First-principles data

When Ni3AuCu2Sn2 in No. 6 is calculated with PET-OMat-S (machine-learned potential), the V/N is 14.4 A^3/atom.

When CrVO4-type PVO4 (AFM, alternating (001) planes) is calculated with DFT (r2SCAN), the unit cell dimension a is 5.254 Å, the lattice parameter b is 7.812 Å, the lattice constant c is 6.257 Å, the mass per unit volume is 3.774 g/cm^3 and the average nearest-neighbor distance is 1.599 Å. Experimentally, PVO4 (Cmcm) has a = 5.232, b = 7.774, c = 6.285 Å (diffraction, on the paper's own axes).

When Sc2Te3 in R-3m is calculated with DFT (LDA) (remark: doubtful: the gap is so narrow that the bands may be crossed or inverted), the calculated Eg^dir is 0.887 eV.

We ran PET-MAD-S 1.6 (machine-learned potential) on TiTa2AlC2 in No. 156 (under +2.25% shear between [11-20] and [0001]) and found that its ΔE vs. the undeformed cell is 2.989 meV per atom and its shear stress τ is 3.255 GPa.